At the r2SCAN level, Nb2O5 (niobium pentoxide) (C2/m) (+1.12% [100]/[010] shear strain) shows a computed Eg^dir of 3.124 eV. Measurements on unstrained Nb2O5 (orthorhombic, Pbam) find a band gap of 3.5 eV.
According to evGW0@r2SCAN, C18H10Cl2O2S2 (P-1) (at 3 GPa) has a computed Eg^dir of 2.777 eV. As measured, C18H10Cl2O2S2 (P-1) at ambient pressure has an optical gap of 2.08 eV (295 K, optical spectroscopy).
At the B1WC level, Ag3 As2 Na3 (R-3m) (+3.6% [1-100] uniaxial strain) shows a computed Eg^dir of 1.284 eV.
According to PBEsol, Ba1 Ca2 O8 Si1 Sn1 Zn1 (P3) has a computed Eg^dir of 2.911 eV.
At the HSE06 level, double perovskite MgLa2GeO6 shows a computed Eg^dir of 6.269 eV.
At the r2SCAN+D4 level, α-strontium metasilicate (-1.5% isotropic strain within the (010) plane) shows a computed Eg^dir of 5.412 eV.
According to HSE06, Hg2 Pb1 Se1 Te2 (Cm) has a computed Eg^dir of 1.271 eV.
At the LDA level, ordered Mg0.75Zn0.25Ge2O5 (Pm) shows a computed Eg^dir of 2.546 eV.